CsDyCdSe3 (space group Cmcm, No. 63) was studied in rVV10, where its lattice constant a equals 4.303 Å, its lattice constant b equals 15.856 Å and its lattice constant c equals 11.206 Å. Measurements on it find a = 4.242, b = 15.827, c = 11.083 Å (153 K, diffraction, on the paper's own axes). Within B3LYP, NaV2O5 (space group Pmmn) is found to have a lattice constant a of 3.599 Å, a lattice constant b of 11.322 Å and a lattice constant c of 5.078 Å. In experiments on it, a = 11.316, b = 3.611, c = 4.797 Å (alpha' high-temperature orthorhombic, 300 K, X-ray diffraction, on the paper's own axes). Within BLYP, Mn4Nb2O9 (space group P-3c1, No. 165) is found to have a lattice constant a of 5.347 Å and a lattice constant c of 14.648 Å. Experimentally, Mn4Nb2O9 (P-3c1) has a = 5.327, c = 14.308 Å (powder, 295 K, X-ray diffraction). Within HSE06, BaSrTi2O6 (space group Fm-3m) is found to have a lattice constant a of 7.876 Å. Within r2SCAN+D4, InI (space group Cmcm, No. 63) is found to have a lattice constant a of 4.855 Å, a lattice constant b of 12.743 Å and a lattice constant c of 4.756 Å. As measured, InI (Cmcm) has a = 4.763, b = 12.781, c = 4.909 Å (diffraction, on the paper's own axes). Within MS2, RbClO3 (space group R3m, No. 160) is found to have a lattice constant a of 6.074 Å and a lattice constant c of 8.258 Å. Experiment gives it a = 6.09, c = 8.13 Å (G0_7 type). Within r2SCAN+rVV10, delafossite CuAlO2 (space group R-3m, No. 166) is found to have a lattice constant a of 2.836 Å and a lattice constant c of 16.921 Å. Experimentally, CuAlO2 (R-3m) has a = 2.858, c = 16.929 Å (powder X-ray diffraction). MnSn2 (space group I4/mcm, No. 140) was studied in rev-vdW-DF2, where its lattice constant a equals 6.616 Å and its lattice constant c equals 5.391 Å. Measurements on it find a = 6.66 Å (tI12). Within HSE06, Heusler Ni2TiGa (space group Fm-3m) is found to have a lattice constant a of 5.835 Å. In the lab, it shows a = 5.88 Å (diffraction). Ba2SmInTe5 (space group Cmc2_1, No. 36) was studied in LAK, where its lattice constant a equals 4.662 Å, its lattice constant b equals 21.032 Å and its lattice constant c equals 14.574 Å. When Ba2SmInTe5 (Cmc21) is measured, a = 4.535, b = 20.151, c = 14.086 Å (153 K, diffraction, on the paper's own axes). K2Ce(PO4)2 (space group I41/amd) was studied in HSE06, where its lattice constant a equals 6.832 Å and its lattice constant c equals 17.721 Å. In experiments on it, a = 7.032, c = 16.68 Å (diffraction). cubic TiBr4 was studied in RPBE (remark: it relaxed far from the starting structure), where its lattice constant a equals 13.503 Å. When it is measured, a = 11.27 Å (D1_1 (SnI4 type), diffraction). Within LDA, HoIr (space group Pm-3m) is found to have a lattice constant a of 3.330 Å. In the lab, HoIr (Pm-3m) shows a = 3.383 Å (CsCl type). CrP4 (space group C2/c, No. 15) was studied in rVV10, where its lattice constant a equals 5.253 Å, its lattice constant b equals 10.870 Å, its lattice constant c equals 5.845 Å and its cell angle β equals 110.78 degrees. As measured, it has a = 5.191, b = 10.76, c = 5.771 Å (on the paper's own axes). Within BLYP, alpha-CsCl is found to have a lattice constant a of 4.316 Å. When CsCl (Pm-3m) is measured, a = 4.11 Å (CsCl type). Within r2SCAN-L, marcasite-type RuAs2 (space group Pnnm) is found to have a lattice constant a of 5.467 Å, a lattice constant b of 6.245 Å and a lattice constant c of 3.017 Å. In experiments on RuAs2 (Pnnm), a = 5.41, b = 6.17 Å (on the paper's own axes). monoclinic CrCl3 was studied in B3LYP (remark: it relaxed far from the starting structure), where its lattice constant a equals 6.132 Å, its lattice constant b equals 10.621 Å, its lattice constant c equals 9.874 Å and its cell angle β equals 102.10 degrees. Measurements on CrCl3 (C2/m) find a = 5.96, b = 10.319, c = 6.116 Å (monoclinic, powder, 293 K, neutron diffraction, on the paper's own axes). Y5Si3 (space group P6_3/mcm, No. 193) was studied in PBE+D3, where its lattice constant a equals 8.373 Å and its lattice constant c equals 6.280 Å. In experiments on it, a = 8.429, c = 6.352 Å (Mn5Si3 type). TlBiS2 (space group R-3m, No. 166) was studied in r2SCAN-L, where its lattice constant a equals 4.128 Å and its lattice constant c equals 22.380 Å. As measured, it has a = 4.1, c = 21.9 Å (x-ray diffraction). Within optB86b-vdW, Al2SiO4(OH)2 (space group Pnma, No. 62) is found to have a lattice constant a of 9.011 Å, a lattice constant b of 8.569 Å and a lattice constant c of 4.685 Å. Within RPBE, ZrSeS (space group P3m1, No. 156) (remark: it relaxed far from the starting structure) is found to have a lattice constant a of 3.778 Å and a lattice constant c of 7.947 Å. Within PBE0, B2 TmAu is found to have a lattice constant a of 3.537 Å. Experiment gives TmAu (Pm-3m) a = 3.516 Å (CsCl type, 298 K). Within PBEsol, NdScO3 (space group Pnma) is found to have a lattice constant a of 5.767 Å, a lattice constant b of 7.970 Å and a lattice constant c of 5.544 Å. When NdScO3 (Pnma) is measured, a = 5.777, b = 8.007, c = 5.581 Å (diffraction, on the paper's own axes). Within HSE06, B1 NbC is found to have a lattice constant a of 4.453 Å. In experiments on it, a = 4.46 Å (fcc, pyrolytic deposit). Rb4Ge(P2S6)2 (space group C2/c, No. 15) was studied in rev-vdW-DF2, where its lattice constant a equals 12.155 Å, its lattice constant b equals 7.995 Å, its lattice constant c equals 23.609 Å and its cell angle β equals 99.95 degrees. Within PBEsol, KY(TeO3)2 (space group Pnma, No. 62) is found to have a lattice constant a of 13.419 Å, a lattice constant b of 6.031 Å and a lattice constant c of 8.437 Å. When KY(TeO3)2 (Pnma) is measured, a = 13.563, b = 5.991, c = 8.56 Å (298 K, diffraction, on the paper's own axes). Within AM05, CeAl2 (space group Fd-3m) is found to have a lattice constant a of 7.867 Å. Experimentally, it has a = 8.059 Å (Cu2Mg type). GdIr2 (space group Fd-3m, No. 227) was studied in r2SCAN+D3, where its lattice constant a equals 7.532 Å. As measured, GdIr2 (Fd-3m) has a = 7.55 Å (C15 Cu2Mg type). Cd4P2I3 (space group Pbca) was studied in PBEsol, where its lattice constant a equals 12.485 Å, its lattice constant b equals 12.946 Å and its lattice constant c equals 12.599 Å. In the lab, it shows a = 12.654, b = 12.89, c = 12.725 Å (diffraction, on the paper's own axes). Within revPBE+D3, CePt2 (space group Fd-3m, No. 227) is found to have a lattice constant a of 7.640 Å. In experiments on CePt2 (Fd-3m), a = 7.723 Å (C15 Cu2Mg type). Within B3LYP, cubic TiC is found to have a lattice constant a of 4.343 Å. In experiments on TiC (Fm-3m), a = 4.328 Å (face-centred cubic). BaYb2CuO5 (space group Pnma) was studied in r2SCAN, where its lattice constant a equals 12.027 Å, its lattice constant b equals 5.596 Å and its lattice constant c equals 7.081 Å. In the lab, it shows a = 12.065, b = 5.615, c = 7.057 Å (diffraction, on the paper's own axes).